* alpha-gadolinium(0001) surface, slab thickness = 8.7 Å: revPBE largest on-site spin moment 8.336 μB
* tellurium (Te) in Pm-3m, cubic: PBE+D3(BJ) average volume per atom 32 Å3/atom [observed: Te (P3121): volume 34.00 Å³/atom (diffraction)]
* CoRuPt₂Ni₄Si₈ in Cm, monoclinic: PET-OMat-S (machine-learned potential) formation energy -0.5 eV atom⁻¹
* zinc zirconate (ZnZrO₃) in R3c, rhombohedral: DFT (PBEsol) average volume per atom 12 Å3/atom
* Zn₃S₂Se(11-20) surface in P3m1, trigonal, slab thickness = 5.8 Å: DFT (PBEsol) ionisation energy 5.9 eV
* cadmium telluride (CdTe), (110) slab, ≈9 Å thick, Te → S substitution at the outermost Te sites: PBEsol+D3(BJ) calculated bandgap 0.9 eV
* Zn₂GeP₂Cl₂ in C2, monoclinic, nanosheet, 1-layer slab: revPBE+D3(BJ) (remark: doubtful) electron affinity 3.7 eV
* Sc₂TaNbO₈ in P2, monoclinic: DFT (PBEsol) Ta–neighbour distance averaged over the 6 closest atoms 2.002 Å, Nb–neighbour distance averaged over the 6 closest atoms 2.003 Å
* delta-tungsten mononitride(11-20) surface in P-6m2, hexagonal, slab thickness = 7.1 Å: DFT (PBEsol) density of states within about 0.2 eV of the Fermi energy 0.625 states/eV per atom
* Pt₂B(10-10) surface in P6₃/mmc, hexagonal, slab thickness = 10.2 Å: DFT (PBE) (remark: doubtful: the cells may differ in a second way, such as a distortion that only some of them made, so their differences needn't come from the stated change) work function Φ 5.3 eV
* copper tantalum selenide (Cu₃TaSe₄) in P-43m, cubic: DFT (PBEsol) density 6.493 g cm⁻³, mean distance to the closest neighbouring atom 2.434 Å, a 5.602 Å, Se–neighbour distance averaged over the 4 closest atoms 2.435 Å [observed: a = 5.661 Å (single crystal, 298 K, single-crystal X-ray diffraction)]
* LiAg₂Ge in Fm-3m, cubic: DFT (PBE) a 6.430 Å, density 7.378 g cm⁻³, mean distance to the closest neighbouring atom 2.784 Å, minimum atomic pair distance r_min 2.784 Å [observed: a = 6.326 Å (diffraction)]